Computed values

Q: What does HSE06 hybrid DFT give for AgMn14S14At (C2, No. 5)?
A: The net moment is 0.0 μB/atom.

Task: estimate the r²SCAN+rVV10 result for 2H-WSe2.
Answer: bulk modulus 52 GPa
When WSe2 (P63/mmc) is measured, the bulk modulus is 72 GPa.

Task: estimate the r²SCAN+rVV10 result for Ni2IrPt2Cu9Ga2 (P2/m, No. 10).
Answer: energy of formation -0.1 eV/atom

Q: What does band alignment in G0W0 (on r²SCAN's bands) give for BiScSnO6(10-10) surface (P321, No. 150) (remark: about 0.5 eV less on a face of like energy)?
A: The ionisation energy by G0W0 is 8.99 eV and the electron affinity by G0W0 at the most stable face is 6.00 eV.

Task: estimate the r2SCAN meta-GGA result for Ho5Th3Ir2Al2 (F-43m, No. 216).
Answer: density 10.55 g/cm³, energy above competing phases 67 meV/atom and states at Fermi level 0.75 per eV per atom

Q: What does r2SCAN meta-GGA give for LaNi2Zn3 (P6/mmm, No. 191)?
A: The density is 7.76 g/cm³, the energy above competing phases is 14 meV/atom, the cohesive energy is 3.30 eV/atom and the states at Fermi level is 0.67 per eV per atom.

Task: estimate the HSE06 hybrid DFT result for Li18Cd11Sn10S38 (P1, No. 1).
Answer: theoretical band gap 2.7 eV

Q: What does r2SCAN meta-GGA give for Sc3IrO (Cmcm, No. 63)?
A: The elongation of the equilibrium shape is 1.12, the flatness of the equilibrium shape is 1.06, the share of the equilibrium shape on its main form of face is 26 %, the mean surface energy of the equilibrium shape is 1.40 J/m², the formation energy of a 5 nm particle is -1.602 eV per atom and the sphericity of the equilibrium shape is 0.95.

Q: What does r2SCAN meta-GGA give for CoPd(10-14) surface (R-3m, No. 166)?
A: The surface energy is 1.5 J/m2.

Q: What does the study of adsorption in HSE06+D4 (starting from r²SCAN's structures) give for Zr3CN2(10-12) surface (P-3m1, No. 164)?
A: The adsorption energy of H by HSE06+D4 is -0.15 eV, the adsorption energy of Cl by HSE06+D4 is -2.36 eV and the adsorption energy of H less that of Cl by HSE06+D4 is 2.21 eV.

Task: estimate the r2SCAN meta-GGA result for Th3CO4 (R-3m, No. 166).
Answer: net moment 0.0 μB/atom

Task: estimate the r2SCAN meta-GGA result for Sc9Ti11Si12 (P-62m, No. 189).
Answer: volume 17 Å³/atom

Q: What does r²SCAN+U give for Ca16YCu31O64 (P1, No. 1)?
A: The volume is 11 Å³/atom.

Task: estimate the DD-r²SCANH with spin-orbit coupling result for TiSn6O8 (I-4, No. 82).
Answer: excess of the least direct gap over the band gap by DD-r2SCANH 0.30 eV

Task: estimate the r2SCAN meta-GGA result for PdSe (R3m, No. 160).
Answer: volume 19 Å³/atom
In experiments on PdSe (P42/mbc), the volume is 19.50 Å³/atom (153 K, diffraction).

Task: estimate the r2SCAN meta-GGA result for Fe15Pd44Be (P4/m, No. 83).
Answer: volume 14 Å³/atom